Compound	Space group	Case	Functional	Result	observed
ordered Sc0.75Al0.25N	R-3m, rhombohedral	-	HSE06 hybrid DFT	computed smallest direct gap 2.654 eV	-
SrZrN2	P4/nmm	at 20 GPa	DFT (PBEsol)	computed smallest direct gap 1.015 eV	-
ordered Ge0.25Si0.75O2	C2/m, monoclinic	-1% biaxial strain in the (100) plane	revPBE+D3(BJ)	computed smallest direct gap 3.933 eV	-
Ge1 La2 O7 Si1	Cm, monoclinic	-	DFT (PBE)	computed smallest direct gap 4.290 eV	-
In2O3 (indium oxide)	P-3m1, trigonal	-	DFT (PBE)	computed smallest direct gap 0.809 eV	In2O3 (cubic, Ia-3): band gap 2.8 eV (direct)
rhombohedral WS2	-	-1.5% biaxial strain in the (0001) plane	GFN1-xTB (tight binding)	computed smallest direct gap 2.300 eV	unstrained WS2 (3R, R3m): smallest direct gap 2.06 eV (77 K, A exciton transition energy, exciton binding not added)
ordered Ba0.5Sr0.5Hf0.5Ti0.5O3	F-43m, cubic	-	revTPSS	computed smallest direct gap 2.486 eV	-
h-BN	-	+1% biaxial strain in the (0001) plane	HSE06@PBE	computed smallest direct gap 4.761 eV	BN (hexagonal (h-BN), P63/mmc): smallest direct gap 6.4 eV (film, 300 K, photocurrent spectroscopy)
rutile FeF2	-	-	HSE03	computed smallest direct gap 3.611 eV; highest spin magnetic moment among all atomic sites 3.724 μ_B	ordered moment 4.05 μB (rutile, powder, for Fe, neutron diffraction)
ordered Hf0.75Zr0.25O2	Amm2, orthorhombic	-1% uniaxial strain along [001]	r2SCAN meta-GGA	computed smallest direct gap 4.992 eV	-
ordered TlAlS0.5Se1.5	P3m1, trigonal	-0.8% uniaxial strain along [1-100]	HSE06 hybrid DFT	computed smallest direct gap 1.338 eV	-
Te4Se5	P1	P1 order with 89% unlike pairs	DFT (PBEsol)	computed smallest direct gap 0.171 eV	-
1T-HfSe2	P-3m1, trigonal	+1% biaxial strain in the (0001) plane	PBE+D3(BJ)	computed smallest direct gap 1.289 eV	unstrained HfSe2 (1T, P-3m1): smallest direct gap 2.02 eV (reflectivity)
ordered Sn0.75Ge0.25O2	C2/m, monoclinic	-	HSE06@PBE	computed smallest direct gap 2.313 eV	-
CdSnO2 (cadmium tin oxide)	P4mm, tetragonal	on the lattice of MgSnO2	PBEsol+D3(BJ)	computed smallest direct gap 0.876 eV	-
GeHf2O6	C222	at 1 GPa	HSE06@PBE	computed smallest direct gap 6.235 eV	-
Bi1 S6 Sb3	-	sheet, +1.6% biaxial strain in its plane	HSE06 hybrid DFT	computed smallest direct gap 1.534 eV	-
HfPtSe4 (hafnium platinum selenide)	-	sheet	PW91	computed smallest direct gap 0.860 eV	-
ordered In0.5Ga0.5N	P3m1, trigonal	at 3 GPa	DFT (PBEsol)	computed smallest direct gap 0.364 eV	In0.5Ga0.5N (alloy, wurtzite, P63mc): band gap 1.75 eV (film, 295 K, optical absorption)
ordered CdSn0.5Ge0.5O3	R3, rhombohedral	-	DFT (PBEsol)	computed smallest direct gap 0.877 eV	-
Li2TaNbO6	C2/m	-2.4% uniaxial strain along [100]	HSE06@PBE	computed smallest direct gap 5.745 eV	-
Hf2 O1 S3	P21, monoclinic	-	DFT (PBE)	computed smallest direct gap 1.605 eV	-
Cu2O (copper oxide)	Pn-3m, cubic	-	TASK	computed smallest direct gap 0.991 eV	band gap 2.1 eV (298 K)
ZrO2 (zirconium oxide)	Pca21, orthorhombic	at 7.5 GPa	GW (G₀W₀@PBEsol)	computed smallest direct gap 5.630 eV	ZrO2 (monoclinic, P21/c) at ambient pressure: smallest direct gap 5.3 eV (electron energy loss spectroscopy)
Hf1 S3 Se3 Sn2	P3m1, trigonal	-	LAK	computed smallest direct gap 1.691 eV	-
ordered Ge0.4Si0.6	R3m, rhombohedral	-	GFN1-xTB (tight binding)	computed smallest direct gap 1.028 eV	-
Li2PdP2O7	Imma	+2.25% uniaxial strain along [100]	DFT (PBE)	computed smallest direct gap 1.022 eV	-
CsLaZr2O6 (cesium lanthanum zirconium oxide)	Amm2, orthorhombic	-	HSE06 hybrid DFT	computed smallest direct gap 5.002 eV	-
ordered Sc0.5Ga0.125Al0.375N	Pm, monoclinic	+2% uniaxial strain along [100]	DFT (PBE)	computed smallest direct gap 0.650 eV	-
Hf2CO2	I-4m2	at 3 GPa	HSE06 hybrid DFT	computed smallest direct gap 1.353 eV	-
YScGa2N4	Cm	at 6 GPa	HSE06 hybrid DFT	computed smallest direct gap 2.531 eV	-
Al3 As2 Sb1	P3m1, trigonal	-	HSE06@PBE	computed smallest direct gap 1.161 eV	-